RbLiTe in P4/nmm by HSE06+D3 => calculated band gap 3.42 eV
tetragonal Sr3Fe2O7 in I4/mmm, no. 139 by r²SCAN, from the optical spectrum => plasma energy of the free electrons 2.55 eV
(001)-oriented tetragonal Ba4SnSb surface in I4mm, no. 107 by r2SCAN meta-GGA => surface energy 0.42 J/m²
PdAg7 in Fm-3m by Meep, on r²SCAN => contrast of the mask's dense lines 95.8 %, mask's difference in best focus between two pitches 11.3 nm
ε-molybdenum trioxide by r²SCAN+D4 => formation energy -2.07 eV per atom [measured: MoO3 (Pnma): formation enthalpy = -745.3 kJ/mol (298 K, Kubaschewski thermochemical tables)]
(111)-oriented cubic Os2TaAl surface in Fm-3m, no. 225 by r2SCAN meta-GGA => surface energy 3.75 J/m²
tetragonal Pt8In2P in P4/mmm, no. 123 by r2SCAN meta-GGA => bulk modulus 223 GPa
rhombohedral Y2Co17 by r2SCAN meta-GGA => volume 12.6 Å³ per atom
monoclinic Y3U2Ru4 in C2/m, no. 12 by r2SCAN meta-GGA => density 9.56 g/cm³, energy above competing phases 46 meV/atom, cohesive energy 5.83 eV/atom, states at Fermi level 0.64 per eV per atom
(111)-oriented AuCu3-type ThSn3 surface by r²SCAN+rVV10 => work function 3.94 eV
orthorhombic Cs2Mg3Te4 in Ibam, no. 72 by r²SCAN+rVV10 => shear modulus 12 GPa, Young's modulus 29 GPa
orthorhombic Au2GeO3 in Cmc21, no. 36 by Boltzmann equation in r²SCAN (remark: without scattering by electrons) => ratio of the best direction's lattice thermal conductivity to the worst's at 300 K by the Boltzmann equation in r2SCAN 1.57, lattice thermal conductivity in r2SCAN at 300 K in the worst direction 3.05 W/(m K), mean lattice thermal conductivity at 300 K by the Boltzmann equation in r2SCAN 4.18 W/(m K)
monoclinic BaW2O6 in C2/m, no. 12 by Boltzmann equation in r²SCAN+U => share of the lattice thermal conductivity that is tunnelling between modes at 300 K by the Boltzmann equation in r2SCAN+U 6.09 %, mean width of the phonons, as a share of their frequency, at 300 K by the Boltzmann equation in r2SCAN+U 2.29 %
cubic antiperovskite lithium oxychloride by HSE06 hybrid DFT => formation energy -1.89 eV per atom
SrCaPb in Pnma by AMSET without the carriers' screening of phonons (r²SCAN's bands fitted to HSE06's, with spin-orbit coupling) => mobility of holes at 900 K by AMSET 9 cm²/(V s), peak power factor with holes at 900 K by AMSET 5.0 μW/(cm K²), Seebeck coefficient with 10¹⁹ holes per cm³ at 900 K by AMSET 28 μV/K, peak figure of merit with holes at 900 K for an assumed lattice 0.35, mobility of holes at 900 K by AMSET along the second-best axis 5 cm²/(V s), rate at which polar phonons scatter holes in the pure crystal at 900 K 210.8 per ps
hexagonal LuTiB4 in P6/mmm, no. 191 by r2SCAN meta-GGA => shear modulus 229 GPa, Young's modulus 509 GPa